[r2SCAN] CrCuS2 [R3m]: largest local moment = 2.75 Bohr magnetons, magnetisation μ0M = 0.00 T, FM stabilisation energy against the most favourable competing order = -4 meV per magnetic atom [experiment: ordered moment 2.37 μB (for Cr, by neutron diffraction)]
[r2SCAN] Sr4CoFeGa2As2O6 [P-4m2]: largest local moment = 3.01 Bohr magnetons, magnetisation μ0M = 0.00 T, FM stabilisation energy against the most favourable competing order = -151.6 meV per magnetic atom
[r2SCAN+rVV10] Li2MnSn2Ta4S9 [R3m]: largest local moment = 3.84 Bohr magnetons, magnetisation μ0M = 0.00 T, unsigned degree of spin polarisation at EF = 0.00 %, FM stabilisation energy against the most favourable competing order = -298 meV per magnetic atom
[r2SCAN+rVV10] Mn3SiBi2 [P-1]: largest local moment = 3.58 Bohr magnetons, magnetisation μ0M = 0.14 T, unsigned degree of spin polarisation at EF = 49 %, FM stabilisation energy against the most favourable competing order = -168 meV per magnetic atom
[r2SCAN] KTi(CN2)2 [R-3m] (remark: the magnetic order is undecided): largest local moment = 0.74 Bohr magnetons, magnetisation μ0M = 0.11 T, FM stabilisation energy against the most favourable competing order = 0.0 meV per magnetic atom
[r2SCAN] ScSr2O3 [I4mm] (remark: the magnetic order is undecided): largest local moment = 0.05 Bohr magnetons, magnetisation μ0M = 0.11 T, unsigned degree of spin polarisation at EF = 50 %
[r2SCAN] Sc2CrMoN5 [P3m1]: largest local moment = 2.30 Bohr magnetons, FM stabilisation energy against the most favourable competing order = -111 meV per magnetic atom
[r2SCAN] MoCa2O4 [Fd-3m]: largest local moment = 0.97 Bohr magnetons, magnetisation μ0M = 0.00 T, FM stabilisation energy against the most favourable competing order = -8 meV per magnetic atom
[r2SCAN] BaN2 [C2/c]: largest local moment = 0.22 Bohr magnetons, magnetisation μ0M = 0.00 T, unsigned degree of spin polarisation at EF = 0.00 %, FM stabilisation energy against the most favourable competing order = -26.7 meV per magnetic atom
[r2SCAN] NiCoMnO5(OH) [Pmn21]: largest local moment = 2.35 Bohr magnetons, magnetisation μ0M = 0.00 T, FM stabilisation energy against the most favourable competing order = -27 meV per magnetic atom
[r2SCAN] V2Ba2O5 [P4/mmm]: largest local moment = 1.27 Bohr magnetons, magnetisation μ0M = 0.00 T, unsigned degree of spin polarisation at EF = 0.00 %, FM stabilisation energy against the most favourable competing order = -39 meV per magnetic atom
[r2SCAN] Y2Si [Amm2] (remark: the magnetic order is undecided): largest local moment = 0.17 Bohr magnetons, magnetisation μ0M = 0.08 T, unsigned degree of spin polarisation at EF = 23 %, FM stabilisation energy against the most favourable competing order = 0.0 meV per magnetic atom
[r2SCAN+rVV10] In2FeSiSe6 [C2]: largest local moment = 3.33 Bohr magnetons, magnetisation μ0M = 0.00 T, FM stabilisation energy against the most favourable competing order = -12 meV per magnetic atom
[r2SCAN+U] NiSiO4 [P1]: largest local moment = 1.70 Bohr magnetons, magnetisation μ0M = 0.05 T, unsigned degree of spin polarisation at EF = 100 %, FM stabilisation energy against the most favourable competing order = -34 meV per magnetic atom
[r2SCAN+rVV10] RuNbCrSe6 [Cm] (remark: the magnetic order is undecided): largest local moment = 2.37 Bohr magnetons, magnetisation μ0M = 0.00 T, unsigned degree of spin polarisation at EF = 0.00 %, FM stabilisation energy against the most favourable competing order = -3 meV per magnetic atom
[r2SCAN] Co2TiH6 [Immm]: largest local moment = 1.36 Bohr magnetons, magnetisation μ0M = 0.00 T, unsigned degree of spin polarisation at EF = 0.00 %, FM stabilisation energy against the most favourable competing order = -69 meV per magnetic atom
[r2SCAN+U] Sc2Ni2O5 [Cmcm]: largest local moment = 1.68 Bohr magnetons, magnetisation μ0M = 0.00 T, FM stabilisation energy against the most favourable competing order = -3 meV per magnetic atom
[r2SCAN+U] CoSbO4 [P2/c]: largest local moment = 3.00 Bohr magnetons, magnetisation μ0M = 0.00 T, FM stabilisation energy against the most favourable competing order = -24 meV per magnetic atom
[r2SCAN+U] In2NiGeO6 [P2_1/c]: largest local moment = 1.70 Bohr magnetons, magnetisation μ0M = 0.00 T, FM stabilisation energy against the most favourable competing order = -2 meV per magnetic atom
[r2SCAN] RuCa2O5 [P-1]: largest local moment = 0.88 Bohr magnetons, magnetisation μ0M = 0.00 T, FM stabilisation energy against the most favourable competing order = -13 meV per magnetic atom
[r2SCAN+U] orthorhombic CrBiO3: largest local moment = 2.41 Bohr magnetons, magnetisation μ0M = 0.00 T, FM stabilisation energy against the most favourable competing order = -30 meV per magnetic atom [experiment: CrBiO3 (C2/c): saturation moment per atom 0.01 μB (in a saturating field, approximate weak net moment of antiferromagnet, below 120 K); CrBiO3 (C2/c): ordered moment 2.55 μB (for Cr, by neutron diffraction)]
[r2SCAN+U] Fe2O3 [P1]: largest local moment = 3.99 Bohr magnetons, magnetisation μ0M = 0.96 T, FM stabilisation energy against the most favourable competing order = -175 meV per magnetic atom [experiment: Fe2O3 (hematite, R-3c): ordered moment 4.9 μB (for Fe, bulk); Fe2O3 (γ (maghemite)): saturation magnetisation 0.524 T]
[r2SCAN+rVV10] IrRuO5 [P-1]: largest local moment = 0.73 Bohr magnetons, magnetisation μ0M = 0.00 T, unsigned degree of spin polarisation at EF = 0.00 %, FM stabilisation energy against the most favourable competing order = -7 meV per magnetic atom
[r2SCAN] Ni5Sr [P6/mmm]: largest local moment = 0.63 Bohr magnetons, magnetisation μ0M = 0.36 T, unsigned degree of spin polarisation at EF = 71 %, FM stabilisation energy against the most favourable competing order = 34 meV per magnetic atom
[r2SCAN] Mn2V2C [P4/nmm]: largest local moment = 3.19 Bohr magnetons, magnetisation μ0M = 0.00 T, unsigned degree of spin polarisation at EF = 0.00 %
[r2SCAN] V2CrFeLiCsO9 [P2_1/m]: largest local moment = 3.82 Bohr magnetons, magnetisation μ0M = 0.00 T, FM stabilisation energy against the most favourable competing order = -34 meV per magnetic atom
[r2SCAN] GaTi5BaN2 [Cmcm]: largest local moment = 0.55 Bohr magnetons, unsigned degree of spin polarisation at EF = 2 %, FM stabilisation energy against the most favourable competing order = -49 meV per magnetic atom
[r2SCAN] Sn4CrTi2 [C2/c]: largest local moment = 3.31 Bohr magnetons, magnetisation μ0M = 0.00 T, unsigned degree of spin polarisation at EF = 0.00 %, FM stabilisation energy against the most favourable competing order = -218 meV per magnetic atom
[r2SCAN] Fe2TiB4 [Immm] (remark: the magnetic order is undecided): largest local moment = 2.25 Bohr magnetons, magnetisation μ0M = 0.89 T, unsigned degree of spin polarisation at EF = 9 %, FM stabilisation energy against the most favourable competing order = 4 meV per magnetic atom
[r2SCAN] FeScGe [P-62m]: largest local moment = 2.79 Bohr magnetons, magnetisation μ0M = 0.00 T, unsigned degree of spin polarisation at EF = 0.00 %, FM stabilisation energy against the most favourable competing order = -9 meV per magnetic atom [experiment: ordered moment 0.53 μB (hexagonal Fe2P-type, single crystal, for Fe, 4 K, single-crystal neutron diffraction)]
[r2SCAN] Al2Fe2Si3 [Pc] (remark: the magnetic order is undecided): largest local moment = 1.55 Bohr magnetons, magnetisation μ0M = 0.00 T, unsigned degree of spin polarisation at EF = 0.00 %, FM stabilisation energy against the most favourable competing order = -3 meV per magnetic atom
[r2SCAN+U] Fe4Mn4F25 [P1]: largest local moment = 4.08 Bohr magnetons, magnetisation μ0M = 0.46 T, FM stabilisation energy against the most favourable competing order = -54 meV per magnetic atom